Simulation summary

DFT-PBE run on ordered SrSe0.5S0.5 (P4/mmm, No. 123), antimony incorporated on the selenium sublattice (Sb_{Se}), 1 in 8 finished: net magnetic moment of the simulation cell (spin only) = 1 Bohr magnetons, highest spin magnetic moment among all atomic sites = 0.233 Bohr magnetons
DFT (LDA) run on MgZnF4 (Cmmm), neutral H interstitial, under -2% of biaxial strain in the (001) plane ({001} on the underlying tetragonal axes), 24-atom cell finished: calculated widest DOS gap near the Fermi level E_F = 2.607 eV, calculated highest occupied to lowest unoccupied eigenvalue gap = 1.114 eV
DFT-PBE run on WCo3 (Pm-3m, No. 221), neutral interstitial carbon atom (C_{i}), 32-atom cell, from the pure elements finished: energy of formation = 0.73 eV
DFT-PBEsol run on 2H-zinc sulfide(10-10) slab, 9.8 Å film finished: mean NN distance = 2.264 angstrom, film thickness measured between the outermost atomic centers = 8.004 angstrom, shortest nearest-neighbor distance = 2.198 angstrom
PET-MAD-S 1.6 (machine-learned potential) run on Pt2CuAl6 (P-3m1) finished: elastic stiffness coefficient c44 = 42.45 GPa
DFT-PBEsol run on Sb2Se2S, two-dimensional structure (remark: doubtful) finished: electron affinity = 4.58 eV
PW91 run on LaVN2F2(1 1 0) slab (Imma, No. 74), 8.0 Å film finished: electron affinity = 3.83 eV
MACE-MPA-0 (machine-learned potential) run on Sr4Pd8As4BiSbP2 (I4mm, No. 107) finished: Hill shear modulus = 21.35 GPa, VRH-averaged elastic modulus E = 58.06 GPa, maximum zone-centre vibrational frequency of the computational cell = 233.1 cm^-1, Sr2Pd4As2SbP–Sr2Pd4As2BiP mixing energy (P4mm endmembers as reference) = 0.545 meV per atom, Poisson's ratio (Voigt–Reuss–Hill average) = 0.360, speed of sound (longitudinal, polycrystalline) = 3.609 km/s
DFT-r2SCAN run on Pb4CdSTe4 (R3m), (11-20) surface, 8.8 Å film finished: electron affinity = 3.65 eV
DFT (LDA) run on Cd2HgTe3 (Pm, No. 6) (remark: doubtful: it includes the strain energy of another functional's geometry) finished: formation energy per atom = -0.27 eV atom⁻¹
rev-vdW-DF2 run on BaScGa8(0 1 0) slab (C2/m, No. 12), 4.6 Å film (remark: doubtful: it includes the strain energy of another functional's geometry) finished: surface energy σ = 0.66 J m⁻²
BLYP run on BaFe2PAs (I4mm, No. 107) finished: density of electronic states g(E) within roughly 0.4 eV on either side of the Fermi level = 0.703 states/eV per atom
optB88-vdW run on Ge2SbAuTe5 (P3m1, No. 156) finished: density of electronic states g(E) within roughly 0.4 eV on either side of the Fermi level = 0.523 states/eV per atom
DFT-PBEsol run on Sn3GeO8 (Pmmm), neutral Sn vacancy (site 2 of 3), 24-atom cell finished: mean radial shift ⟨Δr⟩ of the defect's first neighbours (negative if inward) = 0.023 angstrom, maximum change in position of a host atom = 0.044 angstrom
PBE0@PBE run on ordered GaTe0.5Se0.5, two-dimensional structure (remark: doubtful) finished: electron affinity = 3.09 eV
PET-OMat-S (machine-learned potential) run on Zr2GeSi3N8 (R-3m) finished: average volume per atom = 10.6 Å3/atom
PBE+D3(BJ) run on 2H ε-gallium selenide, two-dimensional structure, 1 layer finished: formation energy per atom = -0.50 eV atom⁻¹
DFT-r2SCAN run on Sr2CuO4(0 0 1) slab (I4/mmm, No. 139), 6.0 Å film (remark: doubtful) finished: density of electronic states g(E) within roughly 0.2 eV on either side of the Fermi level = 0.291 states/eV per atom
DFT-r2SCAN run on B2 RuTi(1 1 0) slab (Pm-3m, No. 221), 4.3 Å film (remark: doubtful) finished: vacuum work function = 4.43 eV
DFT (LDA) run on VMn(1 1 0) slab (Pm-3m, No. 221), 6.0 Å film (remark: doubtful) finished: density of electronic states g(E) within roughly 0.2 eV on either side of the Fermi level = 1.179 states/eV per atom
DFT-PBE run on GaAlS3 (C2/m, No. 12), germanium incorporated on the gallium sublattice (Ge_{Ga}), 25% Ge finished: lattice constant a = 15.63 angstrom, unit-cell edge length b = 3.644 angstrom, lattice parameter c = 7.156 angstrom, ⟨d_NN⟩ (dopant site, 4-fold coordination) = 2.398 angstrom, relative variation of the volume per atom = 1.243 %
DFT-PBEsol run on CsRbSnBr6 (F-43m, No. 216) finished: lattice constant a = 10.72 angstrom
SevenNet-l3i5 (machine-learned potential) run on Ga5Sb4Bi (R3m, No. 160) finished: elastic stiffness coefficient c44 = 14.78 GPa, Poisson's ratio (Voigt–Reuss–Hill average) = 0.228, speed of sound (longitudinal, polycrystalline) = 2.812 km/s, transverse sound velocity v_t of the polycrystalline aggregate = 1.669 km/s, θ_D from elastic constants = 176.4 K
DFT-PBE run on NbSb2 (C2/m), W substituting for Nb, 16.7% W finished: lattice constant a = 10.32 angstrom, unit-cell edge length b = 3.672 angstrom, lattice parameter c = 8.358 angstrom, ⟨d_NN⟩ (dopant site, 9-fold coordination) = 2.922 angstrom, relative variation of the volume per atom = -0.871 %
PBE+D3(BJ) run on ordered Mg0.5Zn0.5O(10-10) slab (R-3m, No. 166), 3.5 Å film finished: valence band maximum below the vacuum level = 5.11 eV
DFT-PBEsol run on manganese sulfide (MnS) (Fm-3m, No. 225) finished: magnetization M = 1.91 μB per atom
DFT-PBEsol run on SnPt3S2Se6, two-dimensional structure (remark: doubtful) finished: electron affinity = 4.74 eV
DFT-r2SCAN run on Si2Ge3C7 (Cm, No. 8) finished: density of electronic states g(E) within roughly 0.4 eV on either side of the Fermi level = 0.110 states/eV per atom
DFT-r2SCAN run on rock salt hafnium nitride(0 0 1) slab, 6.8 Å film finished: vacuum work function = 2.13 eV [experiment: HfN (Fm-3m): work function 3.7 eV]
DFT-r2SCAN run on SnCSi22 (P1, No. 1) finished: calculated band gap = 0.60 eV
DFT-r2SCAN run on orthorhombic sodium tetrafluoroborate (remark: doubtful) finished: lattice constant a = 6.732 angstrom, unit-cell edge length b = 6.051 angstrom, lattice parameter c = 6.727 angstrom [experiment: a = 6.842, b = 6.272, c = 6.795 Å (293 K, synchrotron powder XRD, on the paper's own axes)]
r²SCAN+rVV10 run on Ti3CN2 (P-3m1, No. 164), neutral carbon monovacancy (V_{C}), 48-atom cell finished: density of electronic states g(E) within roughly 0.4 eV on either side of the Fermi level = 0.347 states/eV per atom